r²SCAN+rVV10 run on CuIn in R-3m finished: volume = 17 Å³/atom
MACE-MPA-0 (machine-learned potential) run on Sn2SSe in R-3m finished: volume = 26 Å³/atom
LDA run on CsTlSnF6 in P3m1 (remark: doubtful: it relaxed to a cell whose proportions differ from the given one's by over 8%) finished: volume = 17 Å³/atom
LDA run on SiSe₂ in P6₃/mmc, no. 194 finished: volume = 19 Å³/atom; vs experimental value: SiSe2 (Ibam): volume = 28.28 Å³/atom (diffraction)
PBE run on FeHfSr₂O₆ in Fm3̄m, no. 225, NM calculation finished: volume = 12 Å³/atom
PET-OMat-S (machine-learned potential) run on VCaAsO₆ in Cm, no. 8 finished: volume = 15 Å³/atom
PBE+U run on InCo₄SrO₇ in Cmc2₁, no. 36 finished: volume = 13 Å³/atom
MACE-MPA-0 (machine-learned potential) run on Rb₂SbBr₆ in Fm3̄m, no. 225, -2% (001) biaxial strain finished: volume = 37 Å³/atom; vs experimental value: unstrained Rb2SbBr6 (I41/amd): volume = 34.54 Å³/atom (diffraction)